Compound; Space group; System; Method; Remark; Result; experimental value
Co6 Ni1 Pt1; C2/m; -; r²SCAN; -; calculated band gap E_g 0.0 eV; -
Ge2Si; I4/mmm; -; RPA@PBEsol; doubtful: it includes the strain energy of another functional's geometry; ΔE_f 0.5 eV atom⁻¹; -
S3 Se1 Sn2; C2/m; +1% biaxial strain parallel to (001); r2SCAN+D3(BJ); -; calculated E_g (direct) 1.187 eV; -
Nb3 Pd4 Si4; Immm; lattice fixed to that of Zr₃Pd₄Si₄; r2SCAN+rVV10; -; mean density of states in a window of roughly ±0.4 eV centred on E_F 0.546 states/eV per atom; -
β-tungsten(VI) oxide; Pbcn; -; HSE06; -; electron effective mass m* 0.39 m0; WO3 (P21/c): electron mass = 0.9 m_e (298 K, approximate value)
nickel (Ni); Pm3̄n; -; PBEsol+SOC; -; "mean density of states in a window of roughly ±0.2 eV centred on E_F 2.033 states/eV per atom; largest on-site spin moment 0.590 μ_B; maximum absolute local orbital moment 0.075 μ_B"; Ni (fcc, Fm-3m): ordered moment = 0.6 μB (for Ni, 0 K, neutron diffraction)
Ag1 La1 O3; Ama2; -; PBEsol; -; calculated E_g (direct) 1.278 eV; -
C1 Cd1 F1 K1 O3; P6̄m2; pressure: 1.5 GPa; PBEsol; -; atomic volume 14 Å3/atom; C1 Cd1 F1 K1 O3 (P-6m2) at ambient pressure: volume = 14.44 Å³/atom (293 K, diffraction)
carbon dioxide (CO₂); P4₂/mnm; pressure: 4 GPa; r2SCAN+rVV10; -; "lattice parameter a 3.867 Å; cell length c 4.423 Å; ρ_calc 2.210 g/cc; mean nearest-neighbour distance 1.165 Å; shortest C–X distance (X any atom) 1.165 Å"; CO2 (solid, Pa-3) at ambient pressure: density = 1.56 g/cm³ (solid)
Al1 Ni1 Ru2; Fm3̄m; -; PET-OMat-S (machine-learned potential); -; bulk modulus B_0 209 GPa; -
platinum monosulfide (PtS); P4₂/m; under +2.25% shear between [100] and [001]; r²SCAN; -; "E_strained − E_unstrained 1.295 meV atom⁻¹; σ_shear 1.074 GPa"; -
Ba4 Cd1 Li3 Pd4 Zn4; R3m; -; HSE06; -; mean density of states in a window of roughly ±0.4 eV centred on E_F 0.467 states/eV per atom; -
Ag3 Sn1 Sr4; Pmm2; +3% biaxial strain parallel to (001); PBEsol; -; "mean density of states in a window of roughly ±0.2 eV centred on E_F 0.716 states/eV per atom; ⟨σ_∥⟩ (tension positive) 1.444 GPa"; -
MgCd2ZnSe4; P-42m; -; PBEsol; -; atomic volume 26 Å3/atom; -
USbSe; P4/nmm; -; r²SCAN; -; ΔE_f -1.2 eV atom⁻¹; -
strontium iron niobate (Sr₂FeNbO₆); C2/m; +1.2% [010] uniaxial strain; HSE06; not the ground state; "lattice parameter a 9.666 Å; b-axis lattice constant 5.666 Å; cell length c 5.608 Å; ρ_calc 5.577 g/cc; mean nearest-neighbour distance 2.093 Å; shortest Fe–X distance (X in the first shell) 2.003 Å"; -